Simulation summary

| crystal | symmetry | system | method | result | expt. |
|---|---|---|---|---|---|
| CdMg2S4Zn | R3m | - | DFT (r2SCAN) | wavenumber of the lowest-lying optical phonon at the Brillouin zone centre (negative if imaginary) 69.24 1/cm; mean electronic dielectric constant ε_∞ 6.334; long-wavelength refractive index n_∞ averaged over polarisation directions 2.517 | - |
| Al2PSb | P3m1 | +1% biaxial strain in the (0001) plane | DFT (r2SCAN) | wavenumber of the lowest-lying optical phonon at the Brillouin zone centre (negative if imaginary) 76.86 1/cm | - |
| Ca3O6Sc2 | I4/mmm | - | r2SCAN+D3(BJ) | wavenumber of the lowest-lying optical phonon at the Brillouin zone centre (negative if imaginary) -102.5 1/cm; mean electronic dielectric constant ε_∞ 3.792; long-wavelength refractive index n_∞ averaged over polarisation directions 1.947; linear birefringence (e-ray index minus o-ray index) -0.004 | - |
| MoTa2Ti | F-43m | - | hybrid DFT (HSE06) | wavenumber of the lowest-lying optical phonon at the Brillouin zone centre (negative if imaginary) 121.5 1/cm | - |
| FeGe3La | I4mm | -1.5% (001) biaxial strain | DFT-PBEsol | wavenumber of the lowest-lying optical phonon at the Brillouin zone centre (negative if imaginary) 108.1 1/cm | - |
| GeO2 | Ima2 | +2% axial strain in the [100] direction | DFT-PBEsol | wavenumber of the lowest-lying optical phonon at the Brillouin zone centre (negative if imaginary) 74.73 1/cm; mean electronic dielectric constant ε_∞ 2.491; long-wavelength refractive index n_∞ averaged over polarisation directions 1.578 | unstrained GeO2 (P42/mnm): electronic permittivity 4.4 (along c); unstrained GeO2 (quartz, P3121): refractive index 1.735 |
| CdLaMgSc | F-43m | +1% axial strain in the [100] direction | hybrid DFT (HSE06) | wavenumber of the lowest-lying optical phonon at the Brillouin zone centre (negative if imaginary) 96.23 1/cm | - |
| F6IrLu | R-3 | - | DFT (r2SCAN) | wavenumber of the lowest-lying optical phonon at the Brillouin zone centre (negative if imaginary) 117.7 1/cm | - |